Q: What does RPBE give for mercuric sulfate (space group Pmn2₁, No. 31) (remark: it relaxed far from the starting structure)?
A: The enthalpy of formation is -0.82 eV/atom.
As measured, it has a formation enthalpy of -707.4 kJ/mol (powder, standard thermochemical table).

Task: estimate the r2SCAN-L result for marcasite-type ruthenium diantimonide.
Answer: enthalpy of formation -0.23 eV/atom
In experiments on it, the formation enthalpy is -50.39 kJ/mol (powder, high-temperature direct synthesis calorimetry).

Task: estimate the AM05 result for t-sodium thioantimonate (remark: without LO-TO splitting).
Answer: highest Γ-point phonon frequency 381 cm-1

Task: estimate the vdW-DF3-opt2 result for potassium fluoride (space group Fm3̄m, No. 225).
Answer: isotropic modulus of rigidity 18.8 GPa, Young's modulus (isotropic average) 47.7 GPa, aggregate Poisson's ratio 0.268, single-crystal elastic constant C11 77.1 GPa, single-crystal elastic constant C12 12.9 GPa and single-crystal elastic constant C13 12.9 GPa
In experiments on KF (Fm-3m), the shear modulus is 16.88 GPa (rock salt, 298 K, Hill average of single-crystal constants, ultrasonic pulse), the Young's modulus is 41 GPa, the Poisson's ratio is 0.28, the C11 is 65.6 GPa (single crystal, 300 K) and the C12 is 14.6 GPa (NaCl type, single crystal, 298 K).

Q: What does rVV10 give for LuAu₂ (space group I4/mmm, No. 139)?
A: The enthalpy of formation is -0.86 eV/atom.

Q: What does DD-r2SCANH with spin-orbit coupling give for Zn₂In₂S₅ (space group R3m, No. 160) (r2SCAN+rVV10 optimized structure)?
A: The calculated min. direct gap is 1.06 eV.
As measured, Zn2In2S5 (R3m) has a band gap of 2.5 eV (IIIa, 300 K, direct, E perpendicular to c, reflection).

Task: estimate the DFT (r2SCAN) result for Na2ZnGe2S6 (space group Cc).
Answer: enthalpy of formation -0.84 eV/atom

Task: estimate the hybrid DFT (HSE06) result for tetragonal silver indium sulfide.
Answer: lattice parameter a 5.908 Å and lattice parameter c 11.376 Å
As measured, AgInS2 (I-42d) has a = 5.82 Å (chalcopyrite, 300 K).

Task: estimate the vdW-DF3-opt2 result for NaBrO3 (space group P213).
Answer: single-crystal elastic constant C33 64.4 GPa, single-crystal elastic constant C44 17.4 GPa and single-crystal elastic constant C66 17.4 GPa
In the lab, it shows a C44 of 15.1 GPa (single crystal, 298 K, ultrasonic).

Task: estimate the RPBE result for HgF (space group I4/mmm).
Answer: cell volume per atom 25.5 Å³ per atom
Measurements on it find a volume of 18.25 Å³/atom (diffraction).

Q: What does LAK give for thorium oxysulfide (space group P4/nmm, No. 129)?
A: The enthalpy of formation is -3.39 eV/atom.

Q: What does DFT-PBE give for Ba2YInTe5 (space group Cmc21)?
A: The calculated min. direct gap is 0.73 eV.
Measurements on it find a band gap of 1.36 eV (powder, diffuse reflectance).